FeSi3Y3 (space group C2/m) by r2SCAN meta-GGA → enthalpy of formation -0.75 eV per atom
Sc2Te (space group I4/mmm) by r2SCAN meta-GGA → incompressibility 75 GPa
K2SmTmTe4 (space group P2/m) by r²SCAN+rVV10 (remark: 4f levels left out) → theoretical energy gap 1.52 eV
AgAsO6U (space group P-1) by r2SCAN meta-GGA → NN As–O separation 1.68 Å, NN U–O separation 1.80 Å, NN Ag–O separation 2.32 Å
Fr4KP4 (space group Cm) by r²SCAN+rVV10 → electron DOS effective mass 2.0 m₀, Nc at 300 K 7e+19 per cm³, energy offset of the next same-spin conduction band 0.31 eV, effective mass (holes) 1.6 m₀, density of states effective mass of holes 3.5 m₀, effective density of states in the valence band at 300 K 1.6e+20 per cm³
Rb2CeCuCl8 (space group P-1) by r²SCAN+U+rVV10 → mean atomic volume 30.2 Å³/atom
Sr2YbTaO6 (space group P21/c) by r2SCAN meta-GGA → effective electron mass along c* 28 m₀
Sr3CaSb2S (space group Immm) by r²SCAN+rVV10 shifted to the HSE06 gap → theoretical optical absorption onset relative to Eg 0.35 eV, absorption threshold for vertical transitions at α = 10 μm⁻¹ 2.15 eV, absorption coefficient at 589 nm from direct transitions 9.1 per μm, limiting efficiency of a 0.5-micrometre-thick solar cell based on the direct absorption spectrum 22.3 %
BaMo3Se3 (space group P63/m) by HSE06 hybrid DFT → theoretical energy gap 0.00 eV
Ag2CeFr2Te4 (space group C2/m) by r²SCAN+rVV10 → enthalpy of formation -1.02 eV per atom
CdNi4Sc (space group F-43m) by r2SCAN meta-GGA → enthalpy of formation -0.34 eV per atom
Hf4TiIn (space group C2/m) by r2SCAN meta-GGA → electric field gradient Vzz at Ti -4.75 ×10²¹ V/m², electric field gradient asymmetry η at the titanium nucleus 0.68, magnitude of CQ(Ti) 28.4 MHz, highest nuclear quadrupole resonance frequency of titanium 5.78 MHz, electric field gradient Vzz at In 2.88 ×10²¹ V/m², electric field gradient asymmetry η at the indium nucleus 0.85
CuGaSrZn (space group R3m) by r2SCAN meta-GGA → average Bader charge of Sr 1.35 e, average Bader charge of Cu -0.55 e, average Bader charge of Zn -0.23 e, average Bader charge of Ga -0.57 e
Ba2Fe2O5 (space group Imma) by HSE06 hybrid DFT → largest magnitude of the magnetisation integrated over one Fe-centred atomic sphere 4.02 μB, largest magnitude of the magnetisation integrated over one O-centred atomic sphere 0.11 μB [observed: BaFeO2.5 (monoclinic vacancy-ordered perovskite, P21/c): ordered moment = 4.2 μB (for Fe, 300 K, neutron powder diffraction)]
Ba4GeSb (space group C2/c) by r2SCAN meta-GGA → plasma frequency 1.53 eV, √⟨v_F²⟩ 2.87 ×10⁵ m/s, ρ·λ 67.7 ×10⁻¹⁶ Ω m², min. plasma freq. 0.89 eV, maximum Drude plasma frequency 2.23 eV, resistivity–mean free path product along the best axis 34.8 ×10⁻¹⁶ Ω m²
CeF11Zr2 (space group Ibam) by r²SCAN+U → energy separation between the spin-up and spin-down valence band maxima 4.18 eV, opposite-spin CBM relative to the overall CBM 0.50 eV
Pd6InTe2 (space group P-62m) by r2SCAN meta-GGA → reflectivity at 450 nm 53 %, reflectivity at 550 nm 55 %, reflectivity at 633 nm 59 %, reflectivity at 650 nm 60 %
FeRh4Ti3 (space group C2/m) by r2SCAN meta-GGA → electric field gradient Vzz at Fe 6.20 ×10²¹ V/m², electric field gradient asymmetry η at the iron nucleus 0.27
TeZr (space group P4/nmm) by r²SCAN+rVV10 → unscreened Drude plasma energy 2.41 eV, smallest principal Drude plasma energy ħω_p 1.52 eV, lowest plasmon energy ħω_pl 18.23 eV, opaque-surface solar absorptance α_sol 54 %, light transmittance τv of a 10 nm layer 33 %, hyperbolic spectral bandwidth Δ(ħω) 0.00 eV
P2S8Sr3 (space group P-3m1) by r²SCAN + spin-orbit coupling → valence-band spin splitting Δv 0.00 meV, linear-in-k valence-band spin-splitting parameter 0.00 eV Å, conduction-band spin splitting 0.00 meV, spin-splitting strength α in the conduction band 0.00 eV Å
PaPb2S6Sc (space group R3) by r²SCAN+rVV10 → per-atom electron population of the occupied Pb(6s) states 1.9, barycentre of the filled part of the Pb 6s band referenced to the valence band edge Ev -6.55 eV, per-atom electron population of the occupied Pb(6p) states 1.4, per-atom electron population of the occupied Sc(3d) states 1.6, per-atom electron population of the occupied Pa(6d) states 2.7, per-atom electron population of the occupied Pa(5f) states 1.7
AuCr2MnN (space group Pmm2) by r2SCAN meta-GGA → Cr 3d contribution to N(EF) in states per eV per Cr atom 0.30, Mn 3d contribution to N(EF) in states per eV per Mn atom 0.23, Au 5d contribution to N(EF) in states per eV per Au atom 0.048, N 2p contribution to N(EF) in states per eV per N atom 0.043
PRuSr (space group P4/nmm) by r²SCAN+rVV10 (remark: metallic, and in good metals electrons carry most of the heat) → r²SCAN Wiedemann-Franz electronic thermal conductivity κel at 300 K 22 W/m-K, B/G 1.44, longitudinal sound velocity 4.25 km s⁻¹, transverse speed of sound 2.55 km s⁻¹, vm 2.82 km s⁻¹, ΘD 291 K, κ_min 0.62 W/m-K
elpasolite AgBr6Cs2Sc by r²SCAN+rVV10 → electron DOS effective mass 17 m₀, Nc at 300 K 1.7e+21 per cm³, splitting between the lowest and second-lowest conduction bands 0.00 eV, effective mass (holes) 0.88 m₀, density of states effective mass of holes 6.9 m₀, effective density of states in the valence band at 300 K 4.5e+20 per cm³